First-principles data

When half-Heusler GdNiBi is calculated with r²SCAN, the volume is 23 Å³ per atom.

When CuIn₂O₄ in Fd3̄m, No. 227 is calculated with GGA-PBEsol, the volume is 13 Å³ per atom. When CuIn2O4 (I4/mmm) is measured, the volume is 13.51 Å³/atom (diffraction).

When W₂SSe₃ in P3m1, No. 156 is calculated with SevenNet-l3i5+D3(BJ) (machine-learned potential), the volume is 19 Å³ per atom.

We ran MACE-MPA-0 (machine-learned potential) on Hf₂ZrNbO₈ in I4̄2m, No. 121 and found that its volume is 11 Å³ per atom.

We ran PET-MAD-S 1.6+D3(BJ) (machine-learned potential) on SiO₂ in P1, No. 1 and found that its volume is 17 Å³ per atom. As measured, it has a volume of 14.74 Å³/atom (diffraction).

When La₂RuTiO₆ in Fm3̄m, No. 225 (under an applied pressure of 5 GPa) is calculated with PET-OMat-S (machine-learned potential), the volume is 12 Å³ per atom.

When HgMnTe₂ in Cm, No. 8 is calculated with PET-OMat-S+D3(BJ) (machine-learned potential), the volume is 32 Å³ per atom.

We ran SevenNet-0 (machine-learned potential) on Ba2ZrHfO6 in P4/mmm and found that its volume is 15 Å³ per atom.

We ran PET-OMat-S+D3(BJ) (machine-learned potential) on Sr₂GaVO₆ in Fm3̄m, No. 225 and found that its volume is 12 Å³ per atom.

When KScTi₂O₆ in Pmm2, No. 25 (under an applied pressure of 5 GPa) is calculated with SevenNet-l3i5 (machine-learned potential), the volume is 12 Å³ per atom.

When Cs₂TiF₆ in P3̄m1, No. 164 (-2.4% uniaxial deformation along [11̄00]) is calculated with LDA, the volume is 17 Å³ per atom. Experimentally, unstrained Cs2TiF6 (P-3m1) has a volume of 18.59 Å³/atom (295 K, diffraction).

When L11 CoPt in R-3m is calculated with PET-OMat-S (machine-learned potential), the volume is 14 Å³ per atom. Measurements on CoPt (P4/mmm) find a volume of 13.34 Å³/atom (diffraction).

We ran r2SCAN+D3(BJ) on TiBr₄ in C2/c, No. 15 (biaxial ε∥ = +2.4%, (001) plane) and found that its volume is 30 Å³ per atom. Experiment gives unstrained TiBr4 (Pa-3) a volume of 35.67 Å³/atom (diffraction).

We ran PBEsol+D3 on MgSnO₂ in P4mm, No. 99 and found that its volume is 16 Å³ per atom.

When LaLuO₃ in P3m1, No. 156 is calculated with rSCAN, the volume is 14 Å³ per atom.

We ran WC on La in Fm3̄m, No. 225 (under an applied pressure of 8 GPa) and found that its volume is 29 Å³ per atom. As measured, La (P63/mmc) at ambient pressure has a volume of 37.42 Å³/atom (diffraction).

When Sn3SiO8 in R-3 (-0.5% biaxial strain in the (0001) plane) is calculated with GGA-PBEsol, the volume is 10 Å³ per atom.

We ran GGA-PBEsol on BaHfO₂ in R3m, No. 160 and found that its volume is 20 Å³ per atom.

We ran CHGNet 0.3.0 (machine-learned potential) on AlB₅N₆ in R3, No. 146 (under an applied pressure of 6 GPa) and found that its volume is 7 Å³ per atom.

When Hf₃ZrSe₈ in P1̄, No. 2 is calculated with PBE+D3(BJ), the volume is 24 Å³ per atom.

When 3C-SiC (+1.5% uniaxial deformation along [110]) is calculated with r²SCAN, the volume is 10 Å³ per atom. In the lab, unstrained SiC (F-43m) shows a volume of 10.35 Å³/atom (diffraction).

We ran rSCAN on zincblende GaP and found that its volume is 21 Å³ per atom. Experimentally, it has a volume of 20.24 Å³/atom (diffraction).

We ran MACE-MPA-0 (machine-learned potential) on ZrNb₂MoN₄ in P2/m, No. 10 and found that its volume is 11 Å³ per atom.

When PbTiO3 in Pm-3m (at 20 GPa) is calculated with r²SCAN, the volume is 11 Å³ per atom. In the lab, PbTiO3 (P4mm) at ambient pressure shows a volume of 12.63 Å³/atom (diffraction).

When zincblende TiC in F4̄3m, No. 216 is calculated with PET-OMAD-S (machine-learned potential), the volume is 13 Å³ per atom. When TiC (Fm-3m) is measured, the volume is 10.13 Å³/atom (diffraction).

We ran LDA on TlIn in R3̄m, No. 166 and found that its volume is 26 Å³ per atom.

We ran MS2 on rocksalt VN in Fm3̄m, No. 225 and found that its volume is 9 Å³ per atom. In the lab, it shows a volume of 8.82 Å³/atom (293 K, diffraction).

When Ge₅Si₃ in P3m1, No. 156 is calculated with r²SCAN, the volume is 22 Å³ per atom.

When Cd₂SSe in C2/m, No. 12 (biaxial ε∥ = -0.75%, (100) plane) is calculated with GGA-PBE, the volume is 22 Å³ per atom.

When wurtzite CdTe in P63mc is calculated with revTPSS, the volume is 35 Å³ per atom. In experiments on CdTe (F-43m), the volume is 34.01 Å³/atom (diffraction).

We ran LDA on TiNbC₂ in P4/mmm, No. 123 and found that its volume is 10 Å³ per atom.

We ran MACE-MPA-0 (machine-learned potential) on InGaAl₂N₄ in Pm, No. 6 and found that its volume is 12 Å³ per atom.